Benchmark for Te (P3121)

### Longitudinal speed of sound
| source | value | notes |
|---|---|---|
| PBE | 3.623 km/s | calculated |
| r2SCAN | 2.315 km/s | calculated |
| PET-MAD-S 1.6 (machine-learned potential) | 2.216 km/s | calculated |
| RPBE | 2.513 km/s | calculated |
| PET-OMAD-S (machine-learned potential) | 3.207 km/s | calculated |
| PBEsol | 3.191 km/s | calculated |
| LDA | 3.336 km/s | calculated |
| PET-MAD-S 1.6+D3(BJ) (machine-learned potential) | 2.407 km/s | calculated |
| measured | 2610 m/s, or 2.61 km/s | - |

### Debye temperature
| source | value | notes |
|---|---|---|
| r2SCAN | 138.3 K | calculated |
| PBE | 210 K | calculated |
| PBEsol | 195.1 K | calculated |
| RPBE | 140.9 K | calculated |
| LDA | 202.7 K | calculated |
| PET-MAD-S 1.6 (machine-learned potential) | 118.2 K | calculated |
| PET-OMAD-S (machine-learned potential) | 206.1 K | calculated |
| PET-MAD-S 1.6+D3(BJ) (machine-learned potential) | 128.7 K | calculated |
| measured | 152 K | calorimetric, low-temperature limit |
| measured | 153 K | low-temperature value |
| measured | 153.15 K | - |

### Bulk modulus
| source | value | notes |
|---|---|---|
| PBE | 46.73 GPa | calculated |
| LDA | 39.92 GPa | calculated |
| PET-OMAD-S (machine-learned potential) | 33.31 GPa | calculated |
| PET-MAD-S 1.6 (machine-learned potential) | 17.74 GPa | calculated |
| PBEsol | 36.56 GPa | calculated |
| r2SCAN | 16.27 GPa | calculated |
| RPBE | 19.5 GPa | calculated |
| PET-MAD-S 1.6+D3(BJ) (machine-learned potential) | 22.24 GPa | calculated |
| measured | 23 GPa | 298 K, isothermal |
| measured | 19.4 GPa | trigonal chain structure, high-pressure x-ray diffraction |
| measured | 19 GPa | - |
| measured | 22 GPa | trigonal |

### C33
| source | value | notes |
|---|---|---|
| PBEsol | 87.9 GPa | calculated |
| PET-MAD-S 1.6 (machine-learned potential) | 45.13 GPa | calculated |
| RPBE | 52.03 GPa | calculated |
| PET-MAD-S 1.6+D3(BJ) (machine-learned potential) | 48.33 GPa | calculated |
| r2SCAN | 60.39 GPa | calculated |
| LDA | 89.36 GPa | calculated |
| PBE | 94.64 GPa | calculated |
| PET-OMAD-S (machine-learned potential) | 87.61 GPa | calculated |
| measured | 70.8 GPa | trigonal, single crystal, 298 K |
| measured | 72.2 GPa | single crystal, 295 K, sound velocity |

### Lattice constant a
| source | value | notes |
|---|---|---|
| r2SCAN | 4.603 Å | calculated |
| PBE | 4.569 Å | calculated |
| rVV10 | 4.52 Å | calculated |
| HSE06 | 4.657 Å | calculated |
| measured | 4.45 Å | 298 K |
| measured | 4.451 Å | trigonal chain structure, x-ray diffraction |
| measured | 4.457 Å | A8 (Se type), hexagonal, 298 K |

### Grüneisen parameter at 300 K
| source | value | notes |
|---|---|---|
| PET-OMAD-S (machine-learned potential) | -0.283 | calculated |
| r2SCAN | 0.979 | calculated |
| PBEsol | 1.09 | calculated |
| measured | 1.28 | thermodynamic |